IrNiGeSi [Pm], same cell size and shape as CoNiGeSi by GGA-PBE → density of states within about 0.2 eV of the Fermi level 0.394 states/eV per atom
ZrTi₂N₃ [Immm], biaxial ε∥ = -3%, (001) plane by GGA-PBE → density of states within about 0.2 eV of the Fermi level 0.415 states/eV per atom, energy relative to the unstrained cell 34.05 meV/atom, mean in-plane stress, positive in tension -17.86 GPa
ReMoO₅ [Cc] by GGA-PBE → volume 11.9 Å³ per atom
Cr₂Bi [I4/mmm] by GGA-PBEsol (remark: doubtful) → density 10.47 g/cm³, mean distance to the nearest neighbour 2.595 Å, lattice constant a 3.021 Å, lattice constant c 10.88 Å, mean distance from the Bi site to its 14 nearest neighbours 3.077 Å
Ba₃ZrHf₂O₉ [P4/mmm] by MACE-MPA-0 (machine-learned potential) → volume 15.1 Å³ per atom
LaCeRu₂Sn₂ [P6̄m2] by GGA-PBEsol → theoretical band gap 0.00 eV
ordered Mg₀.₈Zn₀.₂S [C2/m] by MACE-MPA-0 (machine-learned potential) → shear modulus (Hill average) 45.52 GPa, Young's modulus (Hill average) 112.9 GPa, Poisson's ratio (Hill average) 0.241, longitudinal speed of sound in a polycrystal 6.595 km/s, transverse speed of sound in a polycrystal 3.855 km/s, elastic Debye temperature 490.2 K
Pr₂CdTiO₆ [Fm3̄m], same cell size and shape as Pr₂CoTiO₆ by GGA-PBEsol → mean distance to the nearest neighbour 2.004 Å, mean distance from the Cd site to its 6 nearest neighbours 1.987 Å
wurtzite aluminum nitride by WC → theoretical smallest direct gap 4.109 eV [observed: band gap = 6.28 eV (wurtzite, 300 K)]
RbBe₃FeF₉ [P1] by PBE+U → net moment 0.29 μB per atom
HfZr2NbN4 [Cmmm] by PET-MAD-S 1.6 (machine-learned potential) → volume 11.7 Å³ per atom
ordered Ta₀.₃₇₅Nb₀.₆₂₅N [P3m1], biaxial ε∥ = -3%, (0001) plane by r²SCAN → lattice constant a 2.860 Å, lattice constant c 23.32 Å, density 11.26 g/cm³, mean distance to the nearest neighbour 2.199 Å, shortest distance from Nb to its first shell of neighbours 2.200 Å, longest distance from Nb to its first shell of neighbours 2.209 Å
yttrium tantalate (YTaO₄) [I4̄m2] by r²SCAN+rVV10 → volume 14.7 Å³ per atom [observed: YTaO4 (P2/c): volume = 12.22 Å³/atom (diffraction)]
MgPbSn₂O₆ [P4/mmm] by MACE-MPA-0 (machine-learned potential) → energy of formation -1.57 eV per atom
Cu2GaAlO4 [P-3m1], +1% uniaxial strain along [11-20], other dimensions held by GGA-PBEsol (remark: without LO-TO splitting) → top optical phonon 769 cm⁻¹
Ba2ZrPbO6 [I4/m], +1.6% biaxial strain in the (001) plane, other dimensions held by GGA-PBEsol → lowest optical phonon at the zone centre (negative if imaginary) -46.93 cm⁻¹, mean electronic relative permittivity 5.392, long-wavelength refractive index (mean over directions) 2.322
Co₅O₈ [F4̄3m] by r²SCAN (remark: doubtful: it includes the strain energy of another functional's geometry) → energy of formation -1.24 eV per atom
BaPbZrNbO6 [F-43m] by GGA-PBEsol → lattice constant a 8.222 Å, density 7.464 g/cm³, mean distance to the nearest neighbour 2.201 Å
Cd₂HgS₂Se [P3m1] by TPSS → volume 27.6 Å³ per atom
ilmenite-type LiTaO3 [R-3] by HSE06@PBE → theoretical smallest direct gap 6.331 eV [observed: LiTaO3 (R3c): smallest direct gap = 4.9 eV (298 K)]
beta-manganese monoboride by GGA-PBEsol → lattice constant a 5.365 Å, lattice constant b 2.962 Å, lattice constant c 4.073 Å, density 6.747 g/cm³, mean distance to the nearest neighbour 1.969 Å, shortest distance from B to its first shell of neighbours 1.798 Å [observed: a = 5.539, b = 2.962, c = 4.127 Å (single crystal, 295 K, single-crystal X-ray diffraction, on the paper's own axes), density = 6.45 g/cm³ (orthorhombic, 298 K)]
R-phase bismuth ferrite, biaxial ε∥ = -0.5%, (0001) plane by GGA-PBE → strain normal to the (0001) plane 0.363 %
HfZr4O10 [I4/m] by GGA-PBE → volume 11.2 Å³ per atom
lanthanum gallate (LaGaO₃) [Imma], +1.5% strain along [001], no Poisson relaxation by PBE+D3 → energy relative to the unstrained cell 2.668 meV/atom, uniaxial stress, positive in tension 4.666 GPa